DFT results

orthorhombic FeNi3 (Pmmn) | EAM (force field) | mean atomic volume: 11 Å3/atom [observed: FeNi3 (Pm-3m): volume 11.14 Å³/atom (diffraction)]
SrRuO3 (I4/mcm), at 5 GPa | PBEsol | mean atomic volume: 12 Å3/atom [observed: SrRuO3 (Pnma) at ambient pressure: volume 12.08 Å³/atom (diffraction)]
tetragonal BiAgSe2 (P4/mmm) | PET-OMat-S (machine-learned potential) | mean atomic volume: 25 Å3/atom [observed: BiAgSe2 (R-3m): volume 24.77 Å³/atom (diffraction)]
tetragonal ordered Cd0.5Zn0.5S (P-4m2) | PBEsol+D3(BJ) | mean atomic volume: 22 Å3/atom
tetragonal NbZrPb2O6 (P4mm) | PBEsol | mean atomic volume: 14 Å3/atom
orthorhombic ordered Hf0.5Zr0.5Si2 (Pmma) | PET-OMAD-S (machine-learned potential) | mean atomic volume: 16 Å3/atom
cubic AlFeCo2 (Fm-3m) | PBEsol | mean atomic volume: 11 Å3/atom
trigonal AlGa2ScN4 (P3m1), +1.2% biaxial strain in the (0001) plane | PBE | mean atomic volume: 12 Å3/atom
hexagonal Ir3LaGeSi (P63/mmc) | PBE | mean atomic volume: 18 Å3/atom
tetragonal Hf2PbBaO6 (P4/mmm), at 7.5 GPa | MACE-MPA-0+D3(BJ) (machine-learned potential) | mean atomic volume: 14 Å3/atom
orthorhombic NiCoSi2 (Pmc21), -1.5% biaxial strain in the (010) plane | PET-OMAD-S (machine-learned potential) | mean atomic volume: 11 Å3/atom
tetragonal InYN2 (P4/mmm), at 3 GPa | SevenNet-l3i5 (machine-learned potential) | mean atomic volume: 14 Å3/atom
tetragonal PbZrBa2O6 (P4/mmm) | WC | mean atomic volume: 15 Å3/atom
tetragonal PbBi2Ba (P4/mmm) | r²SCAN+rVV10 | mean atomic volume: 33 Å3/atom
rhombohedral SnPbAs2 (R3m) | LDA | mean atomic volume: 24 Å3/atom
orthorhombic AgW (Pmma) | r2SCAN | mean atomic volume: 16 Å3/atom